Calculated properties

When Al2PN in Amm2, no. 38 is calculated with DFT-LDA (remark: doubtful: it relaxed to a cell whose proportions differ from the given one's by over 8%; without LO-TO splitting), the ω_max(Γ) is 691 1/cm. When Zn5Be2S7 in R3m, no. 160 (+3% biaxial strain in the (0001) plane, other dimensions held) is calculated with r²SCAN, the me* is 0.25 m_0. We ran optB88-vdW on orthorhombic MnCoSi in Pnma (+2% biaxial strain in the (001) plane) and found that its net spin moment is 1.10 μB/atom. We ran PET-OMat-S (machine-learned potential) on Ga3Cr in I4/mmm, no. 139 (remark: not the ground state) and found that its formation energy from the elements is 0.06 eV atom⁻¹. We ran PET-MAD-S 1.6 (machine-learned potential) on Si in C2/m and found that its lowest optical phonon frequency at Γ (imaginary shown as negative) is 124.2 1/cm. We ran rSCAN on GaMnGe in P4/nmm, no. 129 (+3.6% biaxial strain in the (001) plane, other dimensions held) and found that its net spin moment is 1.04 μB/atom. Experiment gives unstrained GaMnGe (Cu2Sb type, P4/nmm) a saturation moment per atom of 0.553 μB. When Cl in C2/m, no. 12 is calculated with rVV10 (remark: doubtful), the direction-averaged hole mass mh (harmonic mean) is 0.951 m_0. We ran HSE on Cu4ScInAl2S4Se4 in C2 (+1% biaxial strain in the (100) plane) and found that its calculated Eg^dir is 2.110 eV. We ran r2SCAN+D3(BJ) on GaIn5Se6 in Cm, no. 8 (-1% biaxial strain in the (001) plane) and found that its strain energy is 1.680 meV atom⁻¹ and its average of the two in-plane principal stresses (tension taken as positive) is -0.919 GPa. We ran r2SCAN+rVV10 on WSe2 in P-6m2, no. 187 (at 2 GPa) and found that its me* is 0.48 m_0. When FePt6Hg in P4/mmm is calculated with SevenNet-l3i5 (machine-learned potential), the atomic volume is 15.7 Å^3/atom. We ran DSH on SiO2 in P21/c and found that its calculated Eg^dir is 10.88 eV. Experiment gives SiO2 (P42/mnm) an optical gap of 8.75 eV (single crystal, 290 K, optical absorption threshold). We ran r²SCAN on TiP in Fm-3m, no. 225 and found that its B0 is 143 GPa. When Ge6SSe3Te2 in P3m1, no. 156 is calculated with WC, the calculated E_gap is 0.49 eV. When GaAl3Fe12 in Imm2, no. 44 (spins alternating (010) planes) is calculated with GGA-PBEsol, the net spin moment is 0.02 μB/atom. When AlGa4As2Sb3 in Imm2, no. 44 (+2% biaxial strain in the (100) plane, other dimensions held) is calculated with HSE, the calculated E_gap is 0.53 eV.